K₂P₂S₆ (Immm, orthorhombic); HSE06; computed VBM–CBM gap: 2.63 eV
LiMgN (Pnma); HSE06; computed VBM–CBM gap: 3.49 eV [observed: LiMgN (alloy, Fm-3m): band gap = 3.2 eV (photoacoustic spectroscopy)]